DFT results

## Co2SiO4 (space group Pnma)
PBE+U results
m_spin(Co): 2.58 Bohr magnetons
experiment: ordered moment 3.3 μB (orthorhombic, for Co, 4.2 K)

## rutile cobalt(II) fluoride
PBE+D3 results
remark: D3 may have made this false
m_spin(Co): 2.51 Bohr magnetons
experiment: ordered moment 2.57 μB (for Co, at a low temperature)

## full-Heusler GaTiCo2
B3LYP results
m_spin(Co): 1.50 Bohr magnetons

## Sn2Co3S2 (space group R-3m)
PBE+D3 results
m_spin(Co): 0.35 Bohr magnetons
experiment: ordered moment 0.269 μB (rhombohedral shandite-type kagome, for Co, 2 K, neutron powder diffraction)

## MnP-type cobalt monophosphide
vdW-DF3-opt2 results
m_spin(Co): 0.00 Bohr magnetons

## LuCo3B2 (space group P6/mmm)
rVV10 results
m_spin(Co): 0.00 Bohr magnetons

## alpha-cobalt(II) iodide (space group P-3m1)
PBE0 results
m_spin(Co): 2.65 Bohr magnetons

## B20 cobalt monosilicide
r²SCAN+D3 results
m_spin(Co): 0.00 Bohr magnetons

## full-Heusler SnTiCo2
r²SCAN+D3 results
m_spin(Co): 1.24 Bohr magnetons
m_spin(Ti): 0.20 Bohr magnetons
experiment: ordered moment 1.03 μB (for Co, Moment per Co)

## Co2Si (space group Pnma)
HSEsol results
m_spin(Co): 1.56 Bohr magnetons

## Co3S4 (space group Fd-3m)
BEEF-vdW results
m_spin(Co): 1.50 Bohr magnetons

## Co2MnSn (space group Fm-3m)
OFR2 results
m_spin(Co): 1.02 Bohr magnetons
m_spin(Mn): 3.17 Bohr magnetons
experiment: ordered moment 0.75 μB (L2_1, for Co), ordered moment 4 μB (L2_1, for Mn)